Calculated properties

HSEsol gives MoNi$_{3}$ (P6$_{3}$/mmc, No. 194) a density of states within about 0.4 eV of the Fermi level of 0.702 states/eV per atom.
PET-MAD-S 1.6 (machine-learned potential) predicts that the (100) surface of Cu8Se (I4/mmm) (15.6 Å film) has a surface energy of 1.10 J/m2.
HSE06 predicts that the (10-10) surface of Ti5V7 (P-3m1) (12.9 Å film) has a work function of 3.98 eV.
LAK predicts that La$_{4}$AsN$_{3}$ (Pm$\bar{3}$m, No. 221) has an electron effective mass of 0.16 m_e.
r²SCAN gives a neutral Cr-on-Ni antisite defect (CrNi) (next to 12 Ni) in CrNi$_{3}$ (P4/mmm, No. 123) (calculated in a cell of 36 atoms) (remark: doubtful) a mean outward shift of the defect site's first shell of neighbours of -0.019 Å and a largest shift of a host atom of 0.066 Å.
r2SCAN+SOC predicts that Sr substituting for K (SrK) in potassium hexafluoroplatinate(V) (R$\bar{3}$m, No. 166) (25% Sr doping) has a density of states within about 0.4 eV of the Fermi level of 0.407 states/eV per atom.
HSE06 predicts that Fe substituting for Si in SiO2 (P6322) (1 in 12) (remark: doubtful: it includes the strain energy of another functional's geometry) has a substitution energy of 7.03 eV.
HSE06 gives Co substituting for Sn (CoSn) in NaCl-type tin selenide (3.7% Co doping) (remark: doubtful) a computed widest gap near the Fermi level of 0.604 eV, a computed gap between filled and empty levels of 0.604 eV and a net spin moment of the cell of 3 μB. Measurements on undoped SnSe (orthorhombic GeS type, Pnma) find a band gap of 0.9 eV.